Task: estimate the DFT-HSE06 result for ScTiAl4 [#216].
Answer: bulk modulus B 107 GPa

Q: What does GFN1-xTB (tight binding) give for In2Ga2AlN5 [R3m]?
A: The bulk modulus B is 88 GPa.

Q: What does PET-OMAD-S (machine-learned potential) give for RhZnSn [#216]?
A: The bulk modulus B is 110 GPa.

In the lab, CaSnO3 (Pnma) shows a bulk modulus of 162.6 GPa (single crystal, single-crystal X-ray diffraction under pressure).
Task: estimate the DFT-r2SCAN result for CaSnO3 [Cmcm].
Answer: bulk modulus B 150 GPa

Q: What does DFT-PBEsol give for K3SbTe3 [#160]?
A: The bulk modulus B is 14 GPa.

Q: What does EAM (force field) give for TaCu2 [I4/mmm]?
A: The bulk modulus B is 118 GPa.

Q: What does DFT-PBEsol give for BaCaSe2O6 [#148]?
A: The bulk modulus B is 54 GPa.

Task: estimate the SevenNet-0 (machine-learned potential) result for YCa2SbO6 [#146].
Answer: bulk modulus B 128 GPa

Task: estimate the PET-OMAD-S (machine-learned potential) result for MoAl7 [#10].
Answer: bulk modulus B 104 GPa

Q: What does DFT-PBEsol give for Ra2YSbO6 [#225]?
A: The bulk modulus B is 138 GPa.

Q: What does PET-OMat-S (machine-learned potential) give for Zr2V2CN3 [Cmmm]?
A: The bulk modulus B is 236 GPa.

Task: estimate the PET-OMat-S (machine-learned potential) result for Ta3Nb3As3Sb2P [#5].
Answer: bulk modulus B 156 GPa

In the lab, CaSe (Fm-3m) shows a bulk modulus of 52 GPa (298 K, isothermal).
Q: What does DFT (LDA) give for rock-salt CaSe [Fm-3m]?
A: The bulk modulus B is 58 GPa.

Q: What does MACE-MPA-0+D3(BJ) (machine-learned potential) give for AcZn2VN4 [#121]?
A: The bulk modulus B is 141 GPa.

Task: estimate the DFT-PBEsol result for Ga6AlP3As4 [#160].
Answer: bulk modulus B 76 GPa

Task: estimate the DFT-HSE06 result for Mg2GeSiAs4 [#82].
Answer: bulk modulus B 63 GPa

Task: estimate the SevenNet-l3i5 (machine-learned potential) result for GaAl3SbAs3 [#160].
Answer: bulk modulus B 59 GPa

Q: What does DFT-PBEsol give for BaSrPtGa [#160]?
A: The bulk modulus B is 20 GPa.

Q: What does DFT-r2SCAN give for MgPt2Ga [P4/mmm]?
A: The bulk modulus B is 171 GPa.

Task: estimate the DFT-PBEsol result for Ni3Pd3In2Sn4 [#44].
Answer: bulk modulus B 122 GPa

Task: estimate the PET-OMat-S (machine-learned potential) result for Rb3GaH6 [Fm-3m].
Answer: bulk modulus B 22 GPa

Q: What does SevenNet-l3i5 (machine-learned potential) give for Ag2Sb [#15] (remark: doubtful: it relaxed to a cell whose proportions differ from the given one's by over 8%)?
A: The bulk modulus B is 69 GPa.

Q: What does DFT-PBEsol give for zinc cyanamide [#166]?
A: The bulk modulus B is 124 GPa.

Q: What does DFT-PBEsol give for Mg2CuGaS4 [#121]?
A: The bulk modulus B is 70 GPa.

Task: estimate the DFT-PBEsol result for ScCu2O4 [#88].
Answer: bulk modulus B 185 GPa

Q: What does PET-OMAD-S (machine-learned potential) give for Sc3In2N5 [I4/mmm]?
A: The bulk modulus B is 187 GPa.

Task: estimate the DFT-PBEsol result for TaV2W2Mo [#38].
Answer: bulk modulus B 251 GPa

Q: What does PET-OMat-S (machine-learned potential) give for Cs2K2BeBi2 [#160]?
A: The bulk modulus B is 9 GPa.

Task: estimate the DFT-PBEsol result for ScAu2Sn [#123].
Answer: bulk modulus B 114 GPa

Q: What does DFT-PBEsol give for Rb2SiH6 [Fm-3m]?
A: The bulk modulus B is 19 GPa.

Q: What does PBEsol+D4 give for rubidium dibromoiodide [#166]?
A: The bulk modulus B is 13 GPa.

Task: estimate the DFT-HSE06 result for BaInPdCd [R3m].
Answer: bulk modulus B 40 GPa